Within r²SCAN+rVV10, trigonal Cr₂PdTe₆ [P-31m] (under uniaxial strain of +0.5% in the [11-20] direction) is found to have an electronic density of states near the Fermi level (within about 0.2 eV) of 0.381 states/eV per atom, a spin polarization ratio near the Fermi energy of 20.82 %, a maximum atom-resolved spin moment of 3.107 Bohr magnetons, an E_strain of 0.068 meV per atom and an applied uniaxial stress (σ > 0 for tension) of 0.229 GPa. Within LDA, CaNiO2 [P4/mmm] is found to have an electronic density of states near the Fermi level (within about 0.2 eV) of 0.643 states/eV per atom, an average band velocity magnitude at E_F of 2.483 10⁵ m/s, a spin polarization ratio near the Fermi energy of -51.24 % and a maximum atom-resolved spin moment of 0.385 Bohr magnetons. Within r2SCAN, tetragonal YLu₂Hg₃ [P4/mmm] is found to have an E_form of -0.56 eV/atom. trigonal PbCdZnSe₃ [P3m1] was studied in PBEsol, where its electron effective mass m* equals 0.52 mₑ. Y2TaN3O [Immm] was studied in HSE06, where its lowest Γ-point phonon frequency excluding acoustic modes (imaginary reported as negative) equals -237.1 cm⁻¹. Within PBEsol, cubic Hf₄BP₃ [Pm-3m] is found to have a bulk modulus of 164 GPa. Within SevenNet-l3i5 (machine-learned potential), rhombohedral Cd₄ZnSe₅ [R-3m] is found to have an E_form of -0.46 eV/atom. Within PBEsol, PuPd3C [Pm-3m] is found to have a lowest Γ-point phonon frequency excluding acoustic modes (imaginary reported as negative) of -54.16 cm⁻¹. Within MACE-MPA-0 (machine-learned potential), Cu4In3Sn3Sb2 [R3m] is found to have a Hill shear modulus of 11.28 GPa, an E_VRH of 31.78 GPa, a stiffness matrix element C11 of 71.83 GPa, a stiffness matrix element C12 of 47.65 GPa, a stiffness matrix element C13 of 52.73 GPa and a stiffness matrix element C33 of 70.47 GPa. triclinic C₁₀H₈Br₂Cl₂N₂Pt [P-1] was studied in r2SCAN (remark: doubtful: it includes the strain energy of another functional's geometry), where its E_form equals -0.15 eV/atom. hexagonal SrPdCu₄ [P-6m2] was studied in PET-OMat-S (machine-learned potential), where its V/N equals 16.7 Å3/atom. monoclinic LaPtAu₂ [C2/c] was studied in r2SCAN, where its smallest first-neighbour distance of platinum equals 2.744 Å and its maximum first-shell Pt–neighbour separation r_max equals 3.120 Å. When Sr2FeO3Cl (P4/nmm) is measured, the ordered moment is 3.93 μB (for Fe, at 4 K, by neutron diffraction, on a powder). Sr2FeO3Cl [P4/nmm] (on the lattice of Ca2FeO3Cl) was studied in rev-vdW-DF2, where its electronic density of states near the Fermi level (within about 0.4 eV) equals 0.410 states/eV per atom, its spin polarization ratio near the Fermi energy equals -67.52 % and its maximum atom-resolved spin moment equals 3.325 Bohr magnetons. Within HSE06, SnSbSe2 [P21/m] (-1.5% biaxial strain in the (001) plane, other dimensions held) is found to have an electronic density of states near the Fermi level (within about 0.2 eV) of 0.158 states/eV per atom. Within MACE-MPA-0 (machine-learned potential), monoclinic K₂Ag₂TiS₄ [P2] (C222 ordered phase, 50% dissimilar pairs) is found to have a V/N of 25.0 Å3/atom. Within WC, monoclinic FeNiSe₄ [P2₁/c] is found to have an electronic density of states near the Fermi level (within about 0.4 eV) of 0.655 states/eV per atom, a spin polarization ratio near the Fermi energy of 0.16 % and a maximum atom-resolved spin moment of 0.086 Bohr magnetons.